{"formula": "TiNbO4", "sg": "Pmn21", "xc": "vdW-DF", "V/N [Å³ per atom]": 12}
{"formula": "YSc2N3", "sg": "P-3m1", "case": "-4.5% equibiaxial strain in (0001)", "xc": "GGA-PBEsol", "V/N [Å³ per atom]": 11}
{"formula": "RbAu4In2", "sg": "I4/mcm", "case": "+1.6% uniaxial strain parallel to [001]", "xc": "GGA-PBE", "V/N [Å³ per atom]": 25, "measured": "unstrained RbAu4In2 (I4/mcm): volume 23.06 Å³/atom (293 K, diffraction)"}
{"formula": "3R-MoS2", "sg": "R3m", "xc": "PBE+D3(BJ)", "V/N [Å³ per atom]": 17, "measured": "volume 17.61 Å³/atom (diffraction)"}
{"formula": "Ge2Au2Te5", "sg": "P3m1", "case": "P3m1 ordering, 14% unlike pairs", "xc": "PET-MAD-S 1.6 (machine-learned potential)", "V/N [Å³ per atom]": 27}
{"formula": "Sn2HfRuO6", "sg": "P4/mmm", "case": "4 GPa", "xc": "GGA-PBEsol", "V/N [Å³ per atom]": 13}
{"formula": "cinnabar-type HgSe", "sg": "P3_121", "xc": "GGA-PBEsol", "V/N [Å³ per atom]": 25, "measured": "HgSe (F-43m): volume 27.98 Å³/atom (diffraction)"}
{"formula": "InGa3Te2Se2", "sg": "P3m1", "case": "-1% equibiaxial strain in (0001)", "xc": "PBE+D3(BJ)", "V/N [Å³ per atom]": 28}
{"formula": "ZrTiO4", "sg": "Pmn21", "case": "+1% uniaxial strain along [100]", "xc": "PET-MAD-S 1.6 (machine-learned potential)", "V/N [Å³ per atom]": 19}
{"formula": "CdHgTe2", "sg": "P3m1", "xc": "PET-OMat-S+D3(BJ) (machine-learned potential)", "V/N [Å³ per atom]": 35}
{"formula": "LaAs3O9", "sg": "C222_1", "xc": "SevenNet-l3i5 (machine-learned potential)", "V/N [Å³ per atom]": 16}
{"formula": "Ge3Sn", "sg": "R3m", "case": "-1.5% uniaxial strain parallel to [11-20]", "xc": "GGA-PBE", "V/N [Å³ per atom]": 27}
{"formula": "GdGa3O6", "sg": "Cm", "xc": "MACE-MPA-0 (machine-learned potential)", "V/N [Å³ per atom]": 13}
{"formula": "TiNbAlC", "sg": "P-3m1", "xc": "GGA-PBE", "V/N [Å³ per atom]": 14}
{"formula": "GeSiN2O", "sg": "Cm", "case": "-1.5% uniaxial strain parallel to [010]", "xc": "CHGNet 0.3.0+D3(BJ) (machine-learned potential)", "V/N [Å³ per atom]": 12}
{"formula": "rock-salt InN", "sg": "Fm-3m", "xc": "LDA", "V/N [Å³ per atom]": 12, "measured": "InN (P63mc): volume 15.39 Å³/atom (diffraction)"}
{"formula": "Mg2BVO6", "sg": "R3", "case": "-3% uniaxial strain parallel to [11-20]", "xc": "GGA-PBEsol", "V/N [Å³ per atom]": 9}
{"formula": "MgAuN", "sg": "F-43m", "xc": "GGA-PBE", "V/N [Å³ per atom]": 15}
{"formula": "SiGe2P4", "sg": "P2_1/m", "xc": "GGA-PBEsol", "V/N [Å³ per atom]": 22}
{"formula": "CdZn3SeTe3", "sg": "P3m1", "xc": "GGA-PBE", "V/N [Å³ per atom]": 30}
{"formula": "MoSSe", "sg": "P6_3mc", "case": "+1.6% equibiaxial strain in (0001)", "xc": "PBE+D3(BJ)", "V/N [Å³ per atom]": 19}
{"formula": "3R-AgGaO2", "xc": "optB88-vdW", "V/N [Å³ per atom]": 13, "measured": "AgGaO2 (Pna21): volume 13.59 Å³/atom (293 K, diffraction)"}
{"formula": "C40 MoSi2", "xc": "GGA-PBEsol", "V/N [Å³ per atom]": 13, "measured": "MoSi2 (I4/mmm): volume 13.42 Å³/atom (diffraction)"}
{"formula": "Pd3Ni5", "sg": "Pm", "xc": "MEAM (force field)", "V/N [Å³ per atom]": 13}
{"formula": "FeMn2CGa", "sg": "P4/mmm", "xc": "GGA-PBE", "V/N [Å³ per atom]": 11}
{"formula": "CdZnO2", "sg": "P3m1", "case": "-1.2% equibiaxial strain in (0001)", "xc": "GGA-PBEsol", "V/N [Å³ per atom]": 14}
{"formula": "PdTe2", "sg": "Pa-3", "xc": "GGA-PBE", "V/N [Å³ per atom]": 25, "measured": "PdTe2 (P-3m1): volume 23.90 Å³/atom (113 K, diffraction)"}
{"formula": "CsSnClIBr", "sg": "P4/mmm", "case": "+2.4% uniaxial strain along [100]", "xc": "r²SCAN", "V/N [Å³ per atom]": 42}
{"formula": "NbTi3Si4", "sg": "Pm", "xc": "GGA-PBE", "V/N [Å³ per atom]": 15}
{"formula": "ilmenite CdSnO3", "sg": "R-3", "xc": "GGA-PBE", "V/N [Å³ per atom]": 14}
{"formula": "FeNi2", "sg": "Cmmm", "xc": "AM05", "V/N [Å³ per atom]": 11}
{"formula": "TaNbCo6", "sg": "P4/mmm", "case": "+2.4% equibiaxial strain in (100)", "xc": "LDA", "V/N [Å³ per atom]": 11}